Computed values

Compound, Space group, System, Theory, Remark, Result, expt.
B2 nickel monoaluminide, "Pm-3m, no. 221", -, PET-OMat-S (machine-learned potential), -, volume 12.0 Å³/atom, volume = 11.96 Å³/atom (diffraction)
PbGe4, "I-4m2, no. 119", ε_biax = +3.6% in the (001) plane, SevenNet-l3i5 (machine-learned potential), -, volume 28.2 Å³/atom, -
HfTiWN3, P3m1, -, r²SCAN, doubtful: it includes the strain energy of another functional's geometry, formation energy -1.26 eV/atom, -
LuZr, "Cm, no. 8", -, PET-OMAD-S (machine-learned potential), -, volume 24.4 Å³/atom, -
Al2CS, R3m, -, WC, -, hole mass (harmonic mean over directions) 0.473 m_e, -
Au2GaSb, Pmn21, -, PBEsol, -, density of states within about 0.2 eV of the Fermi level 0.384 states/eV per atom, -
Na2CaSe2, "Ibam, no. 72", -, PBEsol, doubtful, hole mass (harmonic mean over directions) 0.816 m_e, -
SnZnSe2, "P-6m2, no. 187", -, r²SCAN+rVV10, -, calculated smallest direct gap 0.773 eV, -
zirconium disulfide, "P2_1/c, no. 14", ε_biax = +1.6% in the (010) plane, PBE0@PBE, -, calculated smallest direct gap 2.635 eV, -
B3 beryllium sulfide, -, uniaxial strain ∥ [001]: +0.75%, MACE-MPA-0 (machine-learned potential), -, "energy relative to the unstrained cell 0.275 meV/atom; uniaxial stress, positive in tension 0.828 GPa", -
Sc3InGa2N6, "C2, no. 5", -, PET-MAD-S 1.6 (machine-learned potential), without LO-TO splitting, highest zone-center phonon frequency 658 cm-1, -
wurtzite boron arsenide, "P6_3mc, no. 186", -, PBE, -, energy relative to the zinc blende structure 9.82 meV/atom, -